Computed values

[r2SCAN+rVV10] SmBe₂ScS₅ (#8): volumetric mass density = 3.81 g/cm3, signed distance to the hull of all other phases (positive above) = 62 meV/atom, DOS(EF) = 0.05 per eV per atom
[r2SCAN+U+rVV10] LiMnSBr (Pmn21): average volume per atom = 23.3 Å3/atom
[r2SCAN+U] CoAlO₃ (#14), no spin: formation energy = -2.14 eV per atom
[derived from a Pourbaix diagram (r2SCAN+U, with tabulated energies of ions and oxides)] Cd₂Mn₃O₈ (#12): largest thermodynamic driving force for aqueous decomposition at pH 14 over the 0.6 to 1.5 V potential window, normalized per Mn atom = 0.33 eV
[r2SCAN] FeAlGe₂ (#51) (remark: the magnetic order is undecided): maximum local magnetic moment = 2.45 Bohr magnetons, μ_0M_s = 0.00 T, abs((N_↑ − N_↓)/(N_↑ + N_↓)) at EF = 0.00 %, energy advantage of parallel spin alignment over the best alternative arrangement = -1 meV per magnetic atom
[r2SCAN+rVV10] Lu₂O₃ (#137): average volume per atom = 14.2 Å3/atom [observed: Lu2O3 (I213): volume = 13.94 Å³/atom (diffraction)]
[the RPA on formation and cohesion (on r2SCAN's orbitals)] FeCo₄Ga₃ (#123): RPA cohesive energy = 3.88 eV per atom
[r2SCAN+U] Cu₂Mg₂CdNiV₄O₁₆ (#12): total magnetic moment per atom = 0.00 μB/atom
[r2SCAN] TiCrMnC (P4/nmm), (112) surface: work function = 3.86 eV
[r2SCAN] VMn₂Co₃B₃ (#51): volumetric mass density = 7.31 g/cm3, E_coh per atom = 5.29 eV per atom, DOS(EF) = 0.379 per eV per atom
[PET-MAD, harmonic, on a structure that the potential relaxed and DFT didn't] Sr₃SnOSe₄ (#26): lowest Γ-point optical phonon frequency from a machine-learned potential (negative if imaginary) = 36 cm⁻¹, ML-potential frequency of the top Gamma-point phonon excluding the LO shift = 646 cm⁻¹, lowest phonon frequency at cell-doubling wavevectors from a machine-learning potential (negative if imaginary) = 26 cm⁻¹, frequency of the most unstable phonon mode with a machine-learned interatomic potential (negative, or 0 if all modes are stable) = 0 cm⁻¹, MLIP maximum phonon frequency = 647 cm⁻¹, first moment of the normalised phonon DOS from a machine-learned potential = 153 cm⁻¹
[r2SCAN+rVV10] AgZn₂InSe₄ (#156): average volume per atom = 22.6 Å3/atom
[r2SCAN+rVV10] CuCoCr2Te6 (Cm): average volume per atom = 24.7 Å3/atom
[r2SCAN+rVV10] GaReI₆ (#11): formation energy = -0.27 eV per atom
[r2SCAN] ScSi (#59): average volume per atom = 18.9 Å3/atom
[r2SCAN] WFe₃ (#63): formation energy = 0.15 eV per atom
[r2SCAN] VCr₂P₃ (#62), no spin: formation energy = -0.57 eV per atom
[r2SCAN+U] MnCrO₂ (#122): volumetric mass density = 4.79 g/cm3, signed distance to the hull of all other phases (positive above) = 343 meV/atom
[r2SCAN+rVV10] Mg₄BAsSe₄ (#123): total magnetic moment per atom = 0.00 μB/atom
[r2SCAN+U] CrSi2O5 (C2/m): average volume per atom = 14.1 Å3/atom
[r2SCAN+rVV10] GeSe3 (P-1): volumetric mass density = 4.36 g/cm3, signed distance to the hull of all other phases (positive above) = 76 meV/atom, E_coh per atom = 3.19 eV per atom [observed: Ge0.25Se0.75 (alloy, amorphous): density = 4.35 g/cm³]
[r2SCAN+U] NiCoIr₂O₆ (#141): volumetric mass density = 8.55 g/cm3, signed distance to the hull of all other phases (positive above) = 175 meV/atom, DOS(EF) = 0.22 per eV per atom
[r2SCAN] Zn₃Fe₂SiS₈ (#81): average volume per atom = 20.3 Å3/atom
[r2SCAN] Be₃In₂O₄ (#121): volumetric mass density = 4.70 g/cm3, signed distance to the hull of all other phases (positive above) = 229 meV/atom, E_coh per atom = 5.16 eV per atom, DOS(EF) = 0.19 per eV per atom